Calculated properties

HSE06 hybrid DFT gives CdCsP (space group P-6m2) a computed direct gap Eg,dir of 1.032 eV.
Experiment gives CsYZnSe3 (Cmcm) an optical gap of 2.29 eV (orthorhombic, (001) face). r2SCAN50 gives CsYZnSe3 (space group Cmcm) a computed direct gap Eg,dir of 5.635 eV.
r2SCAN meta-GGA predicts that SrPbSn2O6 (space group R3) (-0.8% uniaxial strain along [0001]) has a computed direct gap Eg,dir of 3.154 eV.
HSE06 hybrid DFT predicts that MgSc2SeSTe2 (space group P1) (on the lattice of MgIn2SeSTe2) has a computed direct gap Eg,dir of 2.419 eV.
evGW0@r2SCAN gives CdIn4P4Se (space group R3m) (+3.6% shear strain between [1-100] and [11-20]) a computed direct gap Eg,dir of 1.152 eV.
HSE06 hybrid DFT predicts that HgAg2GeSe4 (space group I-42m) has a computed direct gap Eg,dir of 1.233 eV.
r2SCAN meta-GGA predicts that MgCa2BaSi2O8 (space group P-3) has a computed direct gap Eg,dir of 6.122 eV.
Measurements on SnZnAgCuS4 (I-4) find a band gap of 1.57 eV (film, reflectance). HSE06 hybrid DFT gives SnZnAgCuS4 (space group I-4) a computed direct gap Eg,dir of 1.143 eV.
MS-B86bl gives NiK2Cl4 (space group P4/mmm) a computed direct gap Eg,dir of 0.988 eV.
HSE06+D3(BJ) gives ordered In0.5Ga0.5S0.5Se0.5 (space group R3m) (ε_biax = -3% in the (0001) plane) a computed direct gap Eg,dir of 2.048 eV.
HSE06 hybrid DFT gives SnAlCuSe4 (space group I-4) a computed direct gap Eg,dir of 1.778 eV.
HSE06 hybrid DFT predicts that caesium tantalate (space group Cmmm) has a computed direct gap Eg,dir of 3.688 eV.